First-principles data

As measured, NaCl (Fm-3m) has a volume of 22.43 Å³/atom (298 K, diffraction). Calculations on rock-salt NaCl (Fm-3m) with SCAN yield a volume of 21.4 Å³/atom.

Calculations on Mg2TiGeO6 (R3) with SevenNet-0 (machine-learned potential) yield a volume of 10.3 Å³/atom.

With Tersoff (force field), we obtain for SiGe (C2/m) (+0.75% isotropic strain within the (100) plane) a volume of 21.5 Å³/atom.

With GFN1-xTB (tight binding), we obtain for In2GaAlN4 (Cm) (+1.5% axial strain in the [100] direction) a volume of 14.9 Å³/atom.

With WC, we obtain for BaSrTi2O6 (Amm2) a volume of 12.3 Å³/atom.

Measurements on unstrained ZrO2 (P21/c) find a volume of 11.73 Å³/atom (298 K, diffraction). With rigid-ion Morse (force field), we obtain for anatase-type ZrO2 (-1% isotropic strain within the (001) plane) a volume of 14.1 Å³/atom.

Calculations on GeZn2O3 (Cm) with SevenNet-0 (machine-learned potential) yield a volume of 13.3 Å³/atom.

With RPBE, we obtain for ZrGeSi2O8 (Cmm2) a volume of 9.9 Å³/atom.

Calculations on Ta5NbN6 (Imm2) (+1.6% isotropic strain within the (001) plane) with GGA-PBE yield a volume of 11.8 Å³/atom.

With SevenNet-0 (machine-learned potential), we obtain for ZnSnN2 (R3m) a volume of 14.1 Å³/atom.

With SevenNet-0 (machine-learned potential), we obtain for VWO5 (I4mm) (pressure: 20 GPa) a volume of 14.5 Å³/atom.

Experimentally, unstrained CsCNS (Pnma) has a volume of 26.31 Å³/atom (diffraction). Calculations on CsCNS (Pnma) (+0.5% biaxial strain in the (001) plane) with PET-OMat-S (machine-learned potential) yield a volume of 28.7 Å³/atom.

In experiments on Nb (Im-3m), the volume is 18.07 Å³/atom (diffraction). Calculations on Nb (Fm-3m) with ADP (force field) yield a volume of 17.3 Å³/atom.

As measured, WO2 (P21/c) has a volume of 11.09 Å³/atom (diffraction). With GGA-PBEsol, we obtain for rutile WO2 (P4_2/mnm) a volume of 11.0 Å³/atom.

Calculations on CuPt-ordered InGaP2 (R3m) (pressure: 4.5 GPa) with WC yield a volume of 21.9 Å³/atom.

Calculations on SrTiNi2Zn (Amm2) (-2% isotropic strain within the (001) plane) with PET-OMat-S (machine-learned potential) yield a volume of 18.5 Å³/atom.

With GGA-PBE, we obtain for Zr3Co8Al (R3m) (-1.2% uniaxial strain along [0001]) a volume of 13.3 Å³/atom.

With GFN1-xTB (tight binding), we obtain for HfSi5N8 (I-4) a volume of 11.0 Å³/atom.

With r²SCAN, we obtain for Ta2NbN3 (R32) a volume of 10.8 Å³/atom.

With PET-OMat-S (machine-learned potential), we obtain for Pt2GeSi (Pmn2_1) a volume of 16.1 Å³/atom.

As measured, FeAl (Pm-3m) has a volume of 12.32 Å³/atom (diffraction). With GGA-PBE, we obtain for FeAl (Pm-3m) a volume of 11.9 Å³/atom.

With SevenNet-0 (machine-learned potential), we obtain for Ba2ZrPbO6 (P4/mmm) (+1% axial strain in the [001] direction) a volume of 16.0 Å³/atom.

Calculations on YGa2AlAs4 (Pm) with MACE-MPA-0 (machine-learned potential) yield a volume of 26.1 Å³/atom.

When CuScO2 (R-3m) is measured, the volume is 12.75 Å³/atom (diffraction). Calculations on delafossite CuScO2 (R-3m) with GGA-PBE yield a volume of 13.0 Å³/atom.